Q: What does PBEsol+SOC give for Mn1 Pb1 (P2_13)?
A: The net magnetization is 1.9 Bohr magnetons per atom.

Task: estimate the MGGAC result for Ir3 Mn1 V2 (P4/mmm).
Answer: net magnetization 1.3 Bohr magnetons per atom

Task: estimate the DFT-PBEsol result for NaRhF6 (R-3) (-1.6% biaxial strain in the (0001) plane).
Answer: net magnetization 0.2 Bohr magnetons per atom

Task: estimate the DFT-PBEsol result for CuInGa4O8 (F-43m).
Answer: net magnetization 0.0 Bohr magnetons per atom

Task: estimate the DFT-PBEsol result for Fe1 Mn2 Zn1 (P4/mmm).
Answer: net magnetization 1.5 Bohr magnetons per atom

Task: estimate the HSEsol result for Cu1 Ni3 (R-3m).
Answer: net magnetization 0.6 Bohr magnetons per atom

Q: What does LDA+U give for F6 In1 Sb1 V1 (P3) (+2% biaxial strain in (0001), no Poisson relaxation)?
A: The net magnetization is 0.3 Bohr magnetons per atom.

Task: estimate the OFR2 result for YCoSi (P4/nmm).
Answer: net magnetization 0.1 Bohr magnetons per atom

Q: What does DFT-r2SCAN give for L10 MnAl ((110)-plane biaxial strain: -2.4%)?
A: The net magnetization is 1.3 Bohr magnetons per atom.

Q: What does DFT-HSE06 give for Fe2 Si1 (P-3m1) (remark: doubtful: the cells may be in different spin or electronic states, so their differences needn't come from the stated change)?
A: The net magnetization is 1.6 Bohr magnetons per atom.

Task: estimate the DFT-PBEsol result for Ba2 Ir1 O6 Pd1 (Fm-3m) (remark: not the ground state).
Answer: net magnetization 0.3 Bohr magnetons per atom

Task: estimate the DFT-PBEsol result for F6 Fe1 Li1 (R-3) (under +1.8% shear between [0001] and [11-20]).
Answer: net magnetization 0.4 Bohr magnetons per atom

Task: estimate the rev-vdW-DF2 result for Br4 Fe1 (Cmmm).
Answer: net magnetization 0.0 Bohr magnetons per atom

Task: estimate the DFT-PBEsol result for Co1 Fe2 Ge1 (P4/mmm).
Answer: net magnetization 1.3 Bohr magnetons per atom
When Co1 Fe2 Ge1 (F-43m) is measured, the saturation moment per atom is 1.35 μB (polycrystal, 5 K, SQUID magnetometry at 5 T).

Task: estimate the PBEsol+SOC result for Cu2 Ni1 Rh1 (Pmm2).
Answer: net magnetization 0.2 Bohr magnetons per atom

Q: What does DFT-PBEsol give for Mn5 Si1 (Cmmm)?
A: The net magnetization is 0.5 Bohr magnetons per atom.

Task: estimate the DFT-PBEsol result for Hf1 Ru1 Si2 V1 (I-4m2).
Answer: net magnetization 0.1 Bohr magnetons per atom

Task: estimate the DFT-r2SCAN result for Al1 C1 Co2 Fe1 (P4/mmm) ((100)-plane biaxial strain: -1%).
Answer: net magnetization 0.8 Bohr magnetons per atom

Q: What does PBEsol+SOC give for Co1 Ni8 (I4/mmm)?
A: The net magnetization is 0.7 Bohr magnetons per atom.

Task: estimate the DFT-HSE06 result for B1 Fe1 (Cmcm) (under +2.25% shear between [100] and [001]) (remark: doubtful: the cell isn't fully relaxed).
Answer: net magnetization 1.4 Bohr magnetons per atom
Experimentally, unstrained B1 Fe1 (B1 Fe1 type, Pnma) has a saturation moment per atom of 0.56 μB (bulk magnetic measurements).

Task: estimate the DFT-HSE06 result for Mn1 V4 W1 (I-4m2).
Answer: net magnetization 0.3 Bohr magnetons per atom

Task: estimate the OFR2 result for Mn1 Pd2 (Immm) (remark: not the ground state).
Answer: net magnetization 1.5 Bohr magnetons per atom

Task: estimate the DFT-HSE06 result for Nb5Fe (P4/mmm).
Answer: net magnetization 0.1 Bohr magnetons per atom

Q: What does DFT-PBEsol give for Ni2 Rh1 Ti1 (P4/mmm)?
A: The net magnetization is 0.1 Bohr magnetons per atom.